formula & space group & system & functional & remark & result & lab value \\
\hline
21R-carborundum & - & Bi atom occupying a Si lattice site (Bi$_{Si}$) (site 2 of 7), 14.3% Bi doping & HSE06 & - & theoretical widest band gap in the vicinity of the Fermi level 0.519 eV; theoretical energy gap between occupied and unoccupied states 0.272 eV; total magnetization of the cell 1 μ_B; maximum local spin moment 0.484 μ_B & undoped SiC (21R, R3m): band gap 2.86 eV (4.2 K, indirect, exciton gap (exciton binding energy not added)) \\
ZnRaPF & P4/nmm, no. 129 & Ba atom occupying a Ra lattice site (Ba$_{Ra}$), 25% Ba doping & LAK & - & theoretical widest band gap in the vicinity of the Fermi level 0.997 eV; theoretical energy gap between occupied and unoccupied states 0.997 eV & - \\
RbCs$_{3}$Te$_{2}$ & P$\bar{4}$m2, no. 115 & Sb atom occupying a Te lattice site (Sb$_{Te}$), site fraction 1/8 & PBEsol & - & theoretical widest band gap in the vicinity of the Fermi level 1.063 eV; theoretical energy gap between occupied and unoccupied states 0.079 eV & - \\
Ga$_{3}$In$_{4}$P$_{6}$As & R3m, no. 160 & Si atom occupying a P lattice site (Si$_{P}$) (site 1 of 6), site fraction 1/18 & HSE06 & doubtful & theoretical widest band gap in the vicinity of the Fermi level 1.081 eV & - \\
La$_{5}$NO$_{2}$S$_{4}$ & P$\bar{1}$, no. 2 & - & HISS & - & theoretical widest band gap in the vicinity of the Fermi level 2.663 eV; theoretical energy gap between occupied and unoccupied states 2.663 eV & - \\
Mo$_{3}$WS$_{7}$Se & Cm, no. 8 & neutral S monovacancy (V$_{S}$) (site 6 of 7), periodic cell with 24 atoms & rev-vdW-DF2 & - & theoretical widest band gap in the vicinity of the Fermi level 0.353 eV; theoretical energy gap between occupied and unoccupied states 0.353 eV & - \\
scheelite-type ScVO4 & I41/a & Mn substituting for V, 1 in 4 & r²SCAN & - & theoretical widest band gap in the vicinity of the Fermi level 1.627 eV; theoretical energy gap between occupied and unoccupied states 1.627 eV & undoped ScVO4 (I41/amd): optical gap 3.49 eV (77 K, lowest band of the luminescence excitation spectrum) \\
tausonite (strontium titanium oxide) & - & Ni atom occupying a Ti lattice site (Ni$_{Ti}$), 7.14% Ni doping & B3PW91 & - & theoretical widest band gap in the vicinity of the Fermi level 2.878 eV; theoretical energy gap between occupied and unoccupied states 2.878 eV & undoped SrTiO3 (Pm-3m): band gap 3.2 eV (bulk) \\
AgYNa$_{2}$I$_{6}$ & R3, no. 146 & neutral interstitial O atom (O$_{i}$), periodic cell with 30 atoms & RS-DDH & - & theoretical widest band gap in the vicinity of the Fermi level 4.247 eV; theoretical energy gap between occupied and unoccupied states 4.247 eV & - \\
Bi$_{8}$Se$_{3}$ & C2/m, no. 12 & S atom occupying a Se lattice site (S$_{Se}$) (6-fold site), site fraction 1/9 & HSE06+D3(BJ) & - & theoretical widest band gap in the vicinity of the Fermi level 0.219 eV; theoretical energy gap between occupied and unoccupied states 0.219 eV & - \\
Hg$_{2}$Cd$_{4}$Se$_{5}$Te & P3m1, no. 156 & Zn atom occupying a Cd lattice site (Zn$_{Cd}$) (site 4 of 4), site fraction 1/16 & r2SCAN0 & - & theoretical widest band gap in the vicinity of the Fermi level 1.239 eV; theoretical energy gap between occupied and unoccupied states 1.239 eV & - \\
scandium orthoaluminate perovskite & Pnma, no. 62 & Ru atom occupying an Al lattice site (Ru$_{Al}$), site fraction 1/8 & HSE06 & - & theoretical widest band gap in the vicinity of the Fermi level 2.229 eV; theoretical energy gap between occupied and unoccupied states 2.229 eV; total magnetization of the cell 1 μ_B; maximum local spin moment 0.702 μ_B & - \\
titanium orthosilicate (TiSiO$_{4}$) & F$\bar{4}$3m, no. 216 & neutral Ti-on-Si antisite (Ti$_{Si}$), periodic cell with 24 atoms & B3LYP & - & theoretical widest band gap in the vicinity of the Fermi level 5.888 eV; theoretical energy gap between occupied and unoccupied states 5.888 eV & - \\
Al$_{2}$Ga$_{5}$PAs$_{6}$ & I$\bar{4}$m2, no. 119 & - & HSE06 & - & theoretical widest band gap in the vicinity of the Fermi level 1.665 eV; theoretical energy gap between occupied and unoccupied states 1.665 eV & - \\
vacancy-ordered double perovskite Rb2PtCl6 & Fm-3m & Sr substituting for Rb, 1 in 8 & PBEsol & - & theoretical widest band gap in the vicinity of the Fermi level 1.629 eV; theoretical energy gap between occupied and unoccupied states 0.000 eV & - \\
NbTeBr$_{3}$ & P2/c, no. 13 & Se atom occupying a Te lattice site (Se$_{Te}$), site fraction 1/8 & DSH & - & theoretical widest band gap in the vicinity of the Fermi level 2.089 eV; theoretical energy gap between occupied and unoccupied states 2.089 eV & - \\
In2Al2As3Sb & Pmm2 & P substituting for As (site 3 of 3), 1 in 12 & HSEsol & - & theoretical widest band gap in the vicinity of the Fermi level 0.967 eV; theoretical energy gap between occupied and unoccupied states 0.967 eV & - \\
Zn$_{6}$MgSe$_{5}$Te$_{2}$ & R3m, no. 160 & neutral Te monovacancy (V$_{Te}$) (next to 4 Zn), periodic cell with 42 atoms & HSE06 & - & theoretical widest band gap in the vicinity of the Fermi level 1.145 eV; theoretical energy gap between occupied and unoccupied states 1.145 eV & - \\
Sc2Bi3SbTe9 & P1 & - & r2SCAN+D3(BJ) & - & theoretical widest band gap in the vicinity of the Fermi level 1.081 eV; theoretical energy gap between occupied and unoccupied states 1.081 eV & - \\
CuNaClI & P3m1, no. 156 & Se atom occupying an I lattice site (Se$_{I}$), site fraction 1/9 & HSE06 & - & theoretical widest band gap in the vicinity of the Fermi level 2.886 eV; theoretical energy gap between occupied and unoccupied states 0.000 eV & - \\
bronze-phase titania & - & P atom occupying an O lattice site (P$_{O}$) (site 2 of 4), site fraction 1/24 & r2SCAN+D3(BJ)-ATM & doubtful & theoretical widest band gap in the vicinity of the Fermi level 1.403 eV & TiO2 (TiO2 (B), C2/m): band gap 3.0 eV (n-type) \\
MgTe & Imm2 & neutral Te vacancy, under +0.5% of biaxial strain in the (110) plane, 32-atom cell & PBEsol & - & theoretical widest band gap in the vicinity of the Fermi level 1.821 eV; theoretical energy gap between occupied and unoccupied states 1.821 eV & undoped MgTe (phase not stated): band gap 3.6 eV \\
BaBF$_{5}$ & Pmn2$_{1}$, no. 31 & Ge atom occupying a B lattice site (Ge$_{B}$), site fraction 1/4 & evGW@r2SCAN & doubtful & theoretical widest band gap in the vicinity of the Fermi level 5.933 eV & - \\
AlGa$_{7}$As$_{8}$ & Cm, no. 8 & neutral As monovacancy (V$_{As}$) (site 8 of 8), periodic cell with 48 atoms & HSE06 & - & theoretical widest band gap in the vicinity of the Fermi level 0.247 eV; theoretical energy gap between occupied and unoccupied states 0.000 eV & - \\
SnB$_{2}$TiO$_{6}$ & R$\bar{3}$, no. 148 & neutral native O interstitial (O$_{i}$), periodic cell with 40 atoms & r²SCAN & - & theoretical widest band gap in the vicinity of the Fermi level 2.113 eV; theoretical energy gap between occupied and unoccupied states 2.113 eV & - \\
ZnAuCsTe$_{2}$ & C2/m, no. 12 & Hg atom occupying a Zn lattice site (Hg$_{Zn}$), site fraction 1/6 & r²SCAN & - & theoretical widest band gap in the vicinity of the Fermi level 1.405 eV; theoretical energy gap between occupied and unoccupied states 1.405 eV & - \\
Cr$_{2}$SrK$_{2}$O$_{8}$ & R$\bar{3}$m, no. 166 & - & HSE06 & - & theoretical widest band gap in the vicinity of the Fermi level 4.291 eV; theoretical energy gap between occupied and unoccupied states 4.291 eV & - \\
K2ScInO4 & P2/m & N substituting for O (next to 2 In and 1 Sc), 1 in 16 & rMS-RPBEl & doubtful & theoretical widest band gap in the vicinity of the Fermi level 1.833 eV & - \\
In$_{2}$Cd$_{2}$O$_{5}$ & R3m, no. 160 & neutral In monovacancy (V$_{In}$) (5-fold site), periodic cell with 36 atoms & DD-r2SCANH & doubtful: the k-mesh, or the interpolation on it, may be too coarse & theoretical widest band gap in the vicinity of the Fermi level 0.566 eV; theoretical energy gap between occupied and unoccupied states 0.566 eV & - \\
CaPbHf2O6 & Imm2 & La substituting for Ca, 1 in 4 & r²SCAN & - & theoretical widest band gap in the vicinity of the Fermi level 3.796 eV; theoretical energy gap between occupied and unoccupied states 0.000 eV & - \\
Zn$_{4}$MgO$_{5}$ & R3m, no. 160 & - & HSE06 & - & theoretical widest band gap in the vicinity of the Fermi level 2.687 eV; theoretical energy gap between occupied and unoccupied states 2.687 eV & Zn0.8Mg0.2O (alloy, wurtzite, P63mc): optical gap 3.75 eV (film, 300 K, nominal composition, Mg fraction 0.1725 by EDX, Tauc plot of absorption) \\
SnRbCsI$_{6}$ & F$\bar{4}$3m, no. 216 & Fe atom occupying a Sn lattice site (Fe$_{Sn}$), site fraction 1/4 & TPSSh & doubtful: the result may have an error that comes from the set-up or the analysis & theoretical widest band gap in the vicinity of the Fermi level 0.463 eV & - \\